DFT results

vdW-DF3-opt2 gives A15 Cr3Ir a formation energy of -0.06 eV/atom.
rev-vdW-DF2 gives L12 FePd3 in Pm-3m a lattice constant a of 3.861 Å. When it is measured, a = 3.851 Å (cP4, L1_2 type).
r2SCAN+D3 predicts that hexagonal YAlO3 in P63/mmc has a volume of 11.7 Å³/atom. Experimentally, it has a volume of 12.34 Å³/atom (diffraction).
DD-RSH-CAM with spin-orbit coupling gives RbInS2 in C2/c (on the r2SCAN+rVV10 structure) a computed least direct gap of 4.25 eV.
r2SCAN0 gives PtAs2 in Pa-3 (on the r2SCAN structure) a computed least direct gap of 2.06 eV.
HSE06, corrected for spin-orbit coupling gives SrTa2O6 in Pnma a formation energy of -3.12 eV/atom.
GGA-PBE gives GdIn3 in Pm-3m a spin moment of Gd of 7.04 μB.
HSE06+D3 predicts that hexagonal HfB2 has a formation energy of -1.19 eV/atom. In the lab, it shows a formation enthalpy of -80 kcal/mol (298 K).
r2SCANh gives tetragonal Heusler Rh2FeSn a spin moment of Rh of 0.45 μB and a spin moment of Fe of 3.54 μB.
revPBE+D3 gives CuSO4 in Pnma a lattice constant a of 8.469 Å, a lattice constant b of 6.715 Å and a lattice constant c of 4.919 Å. When it is measured, a = 8.409, b = 6.709, c = 4.833 Å (crystal structure refinement, on the paper's own axes).
PBE+D3 predicts that kagome metal CsTi3Bi5 has a net magnetic moment of 0.00 μB/atom.
LDA predicts that Heusler Ru2HfSn in Fm-3m has a formation energy of -0.62 eV/atom.
BEEF-vdW predicts that CaSnO3 in Pnma has a bulk modulus of 138 GPa. When CaSnO3 (Pnma) is measured, the bulk modulus is 163 GPa (GdFeO3-type perovskite, isothermal, from high-pressure compression).
r2SCAN, corrected for spin-orbit coupling predicts that PbCu2O2 in C2/c has a formation energy of -0.74 eV/atom.
BEEF-vdW predicts that diamond-cubic Ge in Fd-3m has an elastic constant C33 of 98.5 GPa, an elastic constant C44 of 53.7 GPa and an elastic constant C66 of 53.7 GPa. When Ge (Fd-3m) is measured, the C44 is 66.8 GPa (diamond cubic, single crystal, 298 K, n-type, 45 ohm cm).
an optimally tuned hybrid with spin-orbit coupling gives beta-GeS2 in P21/c (on the r2SCAN+rVV10 structure) a computed band gap of 4.27 eV. In the lab, GeS2 (amorphous) shows an optical gap of 3.07 eV.